Simulation summary

| Crystal | Symmetry | System | Functional | Cell volume per atom [Å³/atom] | observed |
|---|---|---|---|---|---|
| InGaSeTe | #164 | - | r2SCAN+rVV10 | 29.9 | - |
| Sn2Si5C2Ge5 | #160 | under uniaxial strain of +1% in the [0001] direction | DFT (PBE) | 20.5 | - |
| bct Si | #139 | - | DFT-LDA | 20.9 | Si (Fd-3m): volume 20.02 Å³/atom (300 K, diffraction) |
| PbCdSnTe3 | #8 | under uniaxial strain of +3% in the [100] direction | DFT (PBEsol) | 31.0 | - |
| HfSi2N4 | #9 | external pressure of 4 GPa | GFN1-xTB (tight binding) | 11.0 | - |
| InGa2AlAs4 | #160 | under uniaxial strain of -3% in the [0001] direction | PET-MAD-S 1.6 (machine-learned potential) | 23.8 | - |
| Cd3STe2 | #8 | (001) plane strained biaxially by +1.2% | r2SCAN meta-GGA | 32.1 | - |
| PbZn3Se2Te2 | Cm | -2.4% biaxial strain in the (010) plane | SevenNet-l3i5+D3(BJ) (machine-learned potential) | 27.3 | - |
| CaNi5 | #191 | - | DFT (PBE) | 13.8 | - |
| tetragonal BaO2 | I4/mmm | - | PET-MAD-S 1.6 (machine-learned potential) | 16.5 | volume 16.52 Å³/atom (diffraction) |
| GaAlNAs | P-6m2 | - | RPBE | 17.6 | - |
| C | #148 | external pressure of 2.5 GPa | PET-OMat-S (machine-learned potential) | 5.6 | C (Fd-3m) at ambient pressure: volume 5.67 Å³/atom (323 K, diffraction) |
| TaNbN2 | #44 | - | SevenNet-l3i5 (machine-learned potential) | 11.0 | - |
| Sr2BiTaO6 | P4/mmm | at 3 GPa | DFT (PBE) | 15.3 | - |
| NiZnPBr | #160 | - | DFT-LDA | 15.7 | - |
| PbTiO3 | #160 | - | r2SCAN+rVV10 | 12.3 | PbTiO3 (P4mm): volume 12.66 Å³/atom (90 K, diffraction) |
| Ba2HfZrP4 | P4mm | - | DFT (PBEsol) | 27.6 | - |
| InGaAl2O6 | #146 | external pressure of 2 GPa | PET-OMat-S (machine-learned potential) | 10.0 | - |
| TaWNb | P3m1 | - | DFT (PBE) | 18.0 | - |
| WO3 | #129 | under uniaxial strain of +3% in the [110] direction | PET-MAD-S 1.6 (machine-learned potential) | 14.1 | unstrained WO3 (P4/nmm): volume 13.83 Å³/atom (diffraction) |
| Si3GeO8 | P1 | - | DFT (PBEsol) | 17.6 | - |
| LiOsPb2O6 | #225 | - | MACE-MPA-0 (machine-learned potential) | 12.9 | - |
| rock-salt TiN | Fm-3m | - | revTPSS | 9.5 | volume 9.49 Å³/atom (diffraction) |
| FeCo7 | #187 | (0001) plane strained biaxially by +0.8% | MEAM (force field) | 11.3 | - |